At the r²SCAN level, Li8NiO5F (space group P63) shows a net magnetic moment μ of 0.00 μ_B/atom.
According to PBE+U, Pb$_3$Ni$_2$O$_8$ (space group C2) has a net magnetic moment μ of 0.00 μ_B/atom.
According to PBE, Co (space group Im-3m) has a net magnetic moment μ of 1.70 μ_B/atom. As measured, it has a saturation moment per atom of 1.41 μB (bcc).
At the PBEsol level, MnCu$_2$SiTe$_4$ (space group I-42m) (at 4 GPa) shows a net magnetic moment μ of 0.59 μ_B/atom.
According to PBE, WCrO4 (space group Immm) (+1.5% shear strain between [001] and [010]) has a net magnetic moment μ of 0.00 μ_B/atom.
At the PBEsol level, 1T-ferrous chloride (space group P-3m1) (initial structure: 1T (octahedral)) shows a net magnetic moment μ of 1.33 μ_B/atom. In the lab, FeCl2 (R-3m) shows a saturation moment per atom of 1.467 μB (single crystal, in a saturating field, 4.2 K, saturation magnetisation above the metamagnetic transition).
According to LDA, TaTiO$_4$ (space group P-42$_1$m) has a net magnetic moment μ of 0.15 μ_B/atom.
At the PBE level, CuBaF$_4$ (space group Cmc2$_1$) ((001) biaxial strain, ε = +3%) shows a net magnetic moment μ of 0.17 μ_B/atom.